First-principles data

r2SCAN meta-GGA predicts that LaAcCoAlO6 (P42/mmc) has an elastic shear modulus of 134 GPa and a Young's modulus of elasticity of 331 GPa. HSE06 hybrid DFT gives vacancy-ordered double perovskite cesium hafnium chloride a theoretical band gap of 5.54 eV. Experiment gives it an optical gap of 5.6 eV (powder, photoluminescence excitation maximum of the intrinsic 375 nm emission).